DFT results

SevenNet-0 (machine-learned potential) run on BaRh2GaAs (I4mm), -0.5% biaxial strain in the (100) plane finished: V/N = 21.4 Å³/atom
PET-OMat-S (machine-learned potential) run on BeTe (P42/mnm) finished: V/N = 23.9 Å³/atom
r2SCAN run on Mg2PbO4 (Fd-3m) finished: V/N = 11.9 Å³/atom
r2SCAN run on Li2AlGaI8 (C2) finished: V/N = 41.3 Å³/atom
r2SCAN run on Sn2GeSi9 (P3m1) finished: V/N = 22.5 Å³/atom
PBEsol run on ordered Ta0.5Nb1.5Ni (Amm2), -1.6% biaxial strain in the (100) plane finished: V/N = 15.0 Å³/atom
r2SCAN+SOC run on HfMoSi2C4 (P3m1), +2% biaxial strain in the (0001) plane finished: V/N = 12.7 Å³/atom
PBEsol+D3(BJ) run on AlB2P3 (P3m1) finished: V/N = 14.2 Å³/atom
r2SCAN run on Mg2Si (P4/nmm) finished: V/N = 19.8 Å³/atom; vs experimental value: Mg2Si (Fm-3m): volume 21.22 Å³/atom (diffraction)
LDA run on TiO2(B) (C2/m), +1% uniaxial strain along [001] finished: V/N = 11.6 Å³/atom; vs experimental value: unstrained TiO2 (P42/mnm): volume 10.39 Å³/atom (300 K, diffraction)
PET-OMAD-S (machine-learned potential) run on Au2GaSb (R-3m) (remark: doubtful: it relaxed to a cell whose proportions differ from the given one's by over 8%) finished: V/N = 20.0 Å³/atom
CHGNet 0.3.0 (machine-learned potential) run on V2MoO8 (Cmm2), -2% biaxial strain in the (001) plane finished: V/N = 13.6 Å³/atom; vs experimental value: unstrained V2MoO8 (Cmm2): volume 13.18 Å³/atom (diffraction)
HSE06 run on Hf2MoPt (P4/mmm) finished: V/N = 18.1 Å³/atom
WC run on Sb3Se2 (R-3m) finished: V/N = 27.8 Å³/atom
PBEsol run on CaMgTl2Br5Cl (P1) finished: V/N = 30.1 Å³/atom
r2SCAN run on Al2BAs3 (P3m1), +1% biaxial strain in the (0001) plane finished: V/N = 20.2 Å³/atom
PBEsol run on KYSe2 (P-3m1) finished: V/N = 28.5 Å³/atom
LDA run on HfSnO4 (Pmmm) finished: V/N = 12.2 Å³/atom
LDA run on hexagonal Y2O3 (P-3m1) finished: V/N = 12.8 Å³/atom; vs experimental value: Y2O3 (Ia-3): volume 14.90 Å³/atom (295 K, diffraction)
B3LYP run on SrMg2P2 (P-3m1) finished: V/N = 23.7 Å³/atom
PET-OMat-S (machine-learned potential) run on CrW2CN2 (C2), at 5 GPa finished: V/N = 9.6 Å³/atom
r2SCAN+SOC run on Mg6S5Se (P-3m1) finished: V/N = 18.1 Å³/atom
MS0 run on L21 MnFe2Si, -1.5% uniaxial strain along [001] finished: V/N = 10.6 Å³/atom; vs experimental value: unstrained MnFe2Si (Fm-3m): volume 10.92 Å³/atom (diffraction)
HISS run on AgSbF6 (R-3) finished: V/N = 19.6 Å³/atom; vs experimental value: AgSbF6 (Ia-3): volume 14.70 Å³/atom (diffraction)